Calculated properties

Ta3B2 [#127], (110)-plane biaxial strain: -4.5% / PBEsol / volume: 11.7 Å3/atom
full-Heusler GaCo2Fe, (001)-plane biaxial strain: +1.6% / r2SCAN / volume: 11.5 Å3/atom; vs experiment: unstrained GaCo2Fe (Fm-3m): volume = 11.80 Å³/atom (diffraction)
WRbCsO4 [#82] / r2SCAN+rVV10 / volume: 30.0 Å3/atom
HfZn3Ga3 [R-3m] / PET-MAD-S 1.6 (machine-learned potential) / volume: 17.8 Å3/atom